First-principles data

| formula | space group | system | theory | remark | result | lab value |
|---|---|---|---|---|---|---|
| rutile GeO2 | P42/mnm | +0.8% biaxial strain in the (001) plane | rigid-ion Morse (force field) | without LO-TO splitting | highest zone-center phonon 958 cm⁻¹ | unstrained GeO2 (rutile, P42/mnm): highest zone-centre phonon = 870 cm⁻¹ (single crystal, B2g, Raman) |
| Cd2ZnTe3 | I-4m2 | - | DFT (r2SCAN) | - | bulk modulus 43 GPa | - |
| AgInSeS | I2_12_12_1 | - | DFT (PBEsol) | - | volume 25.5 Å³ per atom | - |
| Mg4SSeTe2 | P4/mmm | - | DFT (PBE) | - | electron effective mass 0.25 electron masses | - |
| molybdenum vanadium sulfide MoVS4 | P-3m1 | uniaxially strained by -0.5% along [1-100] | PBE+D3(BJ) | - | volume 16.8 Å³ per atom | - |
| body-centered cubic columbium | - | - | GFN1-xTB (tight binding) | - | volume 19.1 Å³ per atom | volume = 18.07 Å³/atom (diffraction) |
| Ba-Gd compound BaGd | Pm-3m | under biaxial strain of +2% in the (001) plane | DFT-LDA | - | magnetic moment 3.79 μB per atom | - |
| Ir4Pd4GeSi7 | Pm | strained +4.5% in shear between [010] and [001] | DFT (PBEsol) | - | calculated band gap 0.00 eV | - |
| ordered Mg0.75Zn0.25O | P4/mmm | at 10 GPa | GW (G0W0@PBE) | - | calculated band gap 5.10 eV | - |
| 1T-titanium(IV) telluride | - | at 4 GPa | optB88-vdW | - | density of states within about 0.2 eV of the Fermi level 0.459 states/eV per atom; mean Fermi velocity 4.910 10⁵ m/s | - |
| HoCo2BSi | Cmcm | - | DFT (PBE) | - | lattice constant a 3.798 Å; lattice constant b 10.45 Å; lattice constant c 6.744 Å | - |
| ordered In0.5Ga0.5Bi | P-4m2 | - | DFT-LDA | doubtful | density of states within about 0.2 eV of the Fermi level 0.087 states/eV per atom | - |
| vanadium platinum sulfide VPtS4 | P2/m | - | PBE+D3(BJ) | - | density 5.968 g/cm³; mean distance to the nearest neighbour 2.372 Å; lattice constant a 5.118 Å; lattice constant b 3.404 Å; lattice constant c 5.976 Å; β of the conventional cell 90.10 ° | - |
| InPS2Te2 | C2 | under biaxial strain of -2% in the (001) plane | r²SCAN+D3(BJ) | doubtful | hole mass (harmonic mean over directions) 0.691 m_e | - |
| ordered Ge0.25Si0.75O2 | Pmmm | uniaxially strained by -0.5% along [001] | CHGNet 0.3.0+D3(BJ) (machine-learned potential) | - | volume 8.3 Å³ per atom | - |
| TaNbAsP | Imm2 | under biaxial strain of -2.4% in the (100) plane | DFT (PBEsol) | - | energy relative to the unstrained cell 19.77 meV/atom; mean in-plane stress, positive in tension -8.081 GPa | - |